DFT results

zirconia [Pca2₁], (100) surface plane, 10.5 Å thin film by PBE0@PBE (remark: doubtful: a label or description may not fit the structure that was computed) => electron affinity χ 2.71 eV [measured: ZrO2 (phase not stated): electron affinity 2.4 eV]
ordered TiSe₁.₅S₀.₅, atomically thin sheet by GGA-PBE => electron affinity χ 5.66 eV
tin platinum sulfide SnPtS₄ [C2/m], atomically thin sheet, 2L by PBE+D3(BJ) => electron affinity χ 5.03 eV
SnGe₂O₆ [C2/c], (001) surface plane, 10.6 Å thin film by HSE => electron affinity χ 5.66 eV
rutile zinc fluoride [P4₂/mnm], (001) surface plane, 6.3 Å thin film by HSE06@PBE => electron affinity χ 4.09 eV
hafnium platinum silicide HfPtSi [F-43m], (110) surface plane, 4.3 Å thin film by PW91 => electron affinity χ 3.65 eV
rutile germanium dioxide [P4₂/mnm], (100) surface plane, 4.4 Å thin film by GGA-PBEsol => electron affinity χ 5.98 eV
t-hafnium oxide, (100) surface plane, 8.9 Å thin film by GGA-PBE => electron affinity χ 1.74 eV [measured: HfO2 (phase not stated): electron affinity 2.5 eV]
zinc-blende Si₀.₅Ge₀.₅ [F-43m], (110) surface plane, H-terminated 7.9 Å slab by GGA-PBE => electron affinity χ 3.33 eV
tin disulfide [I-42d], (110) surface plane, 13.6 Å thin film by MS2 => electron affinity χ 4.79 eV [measured: SnS2 (P-3m1): electron affinity 4.2 eV]
MgCd₄Se₃Te₂ [R3m], (11-20) surface plane, 6.6 Å thin film by WC => electron affinity χ 3.75 eV
ZnO [F-43m], (110) surface, 9.7 Å film by GGA-PBEsol => electron affinity χ 4.90 eV [measured: ZnO (phase not stated): electron affinity 4.1 eV (from conduction band level relative to vacuum)]
MoSSe [Cm], atomically thin sheet, 2L by LDA (remark: doubtful) => electron affinity χ 4.44 eV
Sb₂Se₂Te [R3m], atomically thin sheet, 1 ML by HSE06@PBE (remark: doubtful) => electron affinity χ 3.96 eV
ferroelectric lithium niobate, (11-20) surface plane, 7.6 Å thin film by GGA-PBEsol => electron affinity χ 4.62 eV [measured: LiNbO3 (R3c): electron affinity 1.5 eV]
diamond cubic Si [Fd-3m], (001) surface, 4.1 Å film, hydrogen-capped by r2SCAN+rVV10 => electron affinity χ 3.36 eV
InAlPSb [R3m], (11-20) surface, 6.4 Å film by HSE06@PBE => electron affinity χ 4.44 eV
Al₄P₂AsSb [Cm], (010) surface plane, 6.1 Å thin film by GGA-PBE => electron affinity χ 5.04 eV
Sb₄AsTe₄Br, neutral missing Te atom (site 2 of 4) in a sheet, 20 atoms/cell by GGA-PBE (remark: doubtful) => electron affinity χ 4.96 eV
boron nitride, substitutional Si on the N site in a sheet, 1 of 16 replaced by LDA (remark: doubtful) => electron affinity χ 4.90 eV
Al2PAs [R3m], (11-20) surface, 9.9 Å film by PBE0@PBE => electron affinity χ 4.15 eV
Ga₃AlPAs₃ [R3m], (11-20) surface plane, 7.9 Å thin film by GGA-PBEsol => electron affinity χ 4.17 eV
MgCd₃SSe₃ [R3m], (11-20) surface plane, 6.4 Å thin film by GGA-PBEsol => electron affinity χ 4.00 eV
rock-salt thallium bromide, (001) surface plane, 10.2 Å thin film by optB88-vdW => electron affinity χ 3.10 eV
β-InSe [P63/mmc], sheet, 3 layers by r2SCAN+D3(BJ) => electron affinity χ 4.60 eV [measured: InSe (layered, R3m): electron affinity 4.45 eV (few layers)]
ordered LiCl₀.₇₅Br₀.₂₅ [C2/m], (010) surface plane, 7.3 Å thin film by GGA-PBEsol => electron affinity χ 1.73 eV
ordered Ge₀.₅Si₀.₅O₂ [Cmmm], (100) surface plane, 9.2 Å thin film by PBEsol+D3(BJ) => electron affinity χ 5.62 eV
antimony telluride [R-3m], atomically thin sheet, 1 ML by LDA => electron affinity χ 4.21 eV
sodium lithium hydride NaLi₂H₃ [P-3m1], (10-10) surface plane, 7.9 Å thin film by LDA => electron affinity χ 1.21 eV
BeCd₄Se₂Te₃ [Cm], (010) surface plane, 4.3 Å thin film by GGA-PBEsol => electron affinity χ 3.45 eV
CdMgSSe [R3m], (11-20) surface plane, 4.2 Å thin film by LDA => electron affinity χ 3.79 eV
ordered Sc₀.₅Al₀.₅N [Pna2₁], (010) surface plane, 3.4 Å thin film by GGA-PBEsol => electron affinity χ 2.33 eV